Within optB86b-vdW, Mg5 O6 Zn1 in #38 is found to have a theoretical widest gap near the Fermi level of 2.208 eV and a theoretical gap between filled and empty levels of 2.208 eV. Within mBJ, Cu2O in Pn-3m is found to have a theoretical widest gap near the Fermi level of 0.737 eV and a theoretical gap between filled and empty levels of 0.737 eV. Experiment gives Cu2O (Pn-3m) a band gap of 2.17 eV. Within WC, Ag3IBr2 in P-3m1 is found to have a theoretical widest gap near the Fermi level of 0.457 eV and a theoretical gap between filled and empty levels of 0.457 eV. Within r2SCAN+D3(BJ), the I_S defect (next to 3 Pt) in Pt1 S4 Sn1 in #164 (substitution level 1/16) (remark: doubtful: the moment doesn't fit the electron count, so bands are partly filled on this k-mesh) is found to have a theoretical widest gap near the Fermi level of 0.975 eV and a theoretical gap between filled and empty levels of 0.000 eV. The neutral Se_S defect in Cd2 S1 Se1 in #160 (28-atom host supercell) was studied in HSE06@PBE, where its theoretical widest gap near the Fermi level equals 1.535 eV and its theoretical gap between filled and empty levels equals 1.535 eV. The neutral Li_Ga defect in α-LiGaO₂ (28-atom host supercell) was studied in DFT (PBE), where its theoretical widest gap near the Fermi level equals 4.497 eV and its theoretical gap between filled and empty levels equals 0.000 eV. Measurements on LiGaO2 (Pna21) find an optical gap of 5.6 eV (at an unstated temperature, on a sample made by ion exchange). Cu2 Ga1 O4 Sc1 in #164 was studied in B3LYP, where its theoretical widest gap near the Fermi level equals 2.791 eV and its theoretical gap between filled and empty levels equals 2.791 eV. The neutral V_Sn defect in S2 Sn1 in #122 (30-atom host supercell) was studied in r2SCAN meta-GGA, where its theoretical widest gap near the Fermi level equals 1.886 eV and its theoretical gap between filled and empty levels equals 1.886 eV. Measurements on undoped S2 Sn1 (hexagonal, P-3m1) find a band gap of 2.3 eV. Within PBE+D3(BJ), the O_N defect (site 2 of 2) in B3 N2 P1 in #155 (substitution level 1/12) is found to have a theoretical widest gap near the Fermi level of 1.358 eV and a theoretical gap between filled and empty levels of 0.000 eV. Ca1 F2 in #139 ((001) biaxial strain, ε∥ = -2%) was studied in PBEsol+D3(BJ), where its theoretical widest gap near the Fermi level equals 7.457 eV and its theoretical gap between filled and empty levels equals 7.457 eV. In experiments on unstrained Ca1 F2 (Fm-3m), the band gap is 11.8 eV. Within DFT (PBE), the neutral Taᵢ defect in monoclinic InTaO₄ (24-atom host supercell) (remark: doubtful: the moment doesn't fit the electron count, so bands are partly filled on this k-mesh) is found to have a theoretical widest gap near the Fermi level of 2.548 eV and a theoretical gap between filled and empty levels of 0.000 eV. Within HSE06@PBE, the Ge_Ga defect in Ba1 Ga1 La1 O4 in #19 (substitution level 1/4) is found to have a theoretical widest gap near the Fermi level of 2.720 eV, a theoretical gap between filled and empty levels of 1.233 eV, a net spin moment of the cell of 1 μB and a largest spin moment on one atom of 0.145 μB. The P_S defect (site 2 of 4) in S4 Se1 Zn5 in #160 (doped with 8.33% phosphorus) was studied in r2SCAN+D3(BJ), where its theoretical widest gap near the Fermi level equals 2.272 eV and its theoretical gap between filled and empty levels equals 0.000 eV. Within DFT-LDA, the Zn_Al defect in WZ AlAs (doped with 12.5% zinc) is found to have a theoretical widest gap near the Fermi level of 1.448 eV and a theoretical gap between filled and empty levels of 0.000 eV. Experimentally, undoped AlAs (F-43m) has a band gap of 2.16 eV. Within HSE06 hybrid DFT, Hf3 S3 Se5 Zr1 in #156 is found to have a theoretical widest gap near the Fermi level of 0.752 eV and a theoretical gap between filled and empty levels of 0.752 eV. Within HSE06 hybrid DFT, Bi substituting for Mg in MgGaAlO4 in Imma (1 in 4) is found to have a theoretical widest gap near the Fermi level of 2.392 eV, a theoretical gap between filled and empty levels of 0.170 eV, a net spin moment of the cell of 0.999 μB and a largest spin moment on one atom of 0.344 μB. Within HSE06@PBE, the neutral V_P defect in cristobalite-type BPO₄ in #82 (30-atom host supercell) is found to have a theoretical widest gap near the Fermi level of 5.649 eV, a theoretical gap between filled and empty levels of 1.790 eV, a net spin moment of the cell of 1 μB and a largest spin moment on one atom of 0.118 μB. The Fe_Cd defect (site 2 of 2) in Ag1 Al1 Cd2 Te4 in #38 (doped with 25% iron) was studied in HSE06 hybrid DFT, where its theoretical widest gap near the Fermi level equals 1.104 eV, its theoretical gap between filled and empty levels equals 1.104 eV, its net spin moment of the cell equals 4 μB and its largest spin moment on one atom equals 3.542 μB. 2H-AgCoO2 in P63/mmc was studied in r2SCANh, where its theoretical widest gap near the Fermi level equals 2.259 eV and its theoretical gap between filled and empty levels equals 2.259 eV. Within HSE06 hybrid DFT, the neutral Sc_In defect (site 1 of 2) in Al1 In2 O6 Sc1 in #146 (40-atom host supercell) is found to have a theoretical widest gap near the Fermi level of 4.696 eV and a theoretical gap between filled and empty levels of 4.696 eV. Br substituting for S (site 1 of 3) in a sheet of Pt4SeS7 (1 in 21) was studied in HSE06 hybrid DFT, where its theoretical widest gap near the Fermi level equals 1.721 eV, its theoretical gap between filled and empty levels equals 0.182 eV and its largest spin moment on one atom equals 0.146 μB. Within MS2, the neutral V_Ba defect in B1 BaS (32-atom host supercell) is found to have a theoretical widest gap near the Fermi level of 2.369 eV and a theoretical gap between filled and empty levels of 0.000 eV. In experiments on undoped BaS (rock salt, Fm-3m), the band gap is 3.78 eV (indirect). Within AM05, Hf2 P1 S15 Sn6 in #8 (long dopant–dopant distance) (remark: doubtful) is found to have a theoretical widest gap near the Fermi level of 0.245 eV. Within HSE06@PBE, the neutral V_F defect in As1 F6 Rb1 in #148 (24-atom host supercell) is found to have a theoretical widest gap near the Fermi level of 3.528 eV, a theoretical gap between filled and empty levels of 2.369 eV, a net spin moment of the cell of 1 μB and a largest spin moment on one atom of 0.256 μB.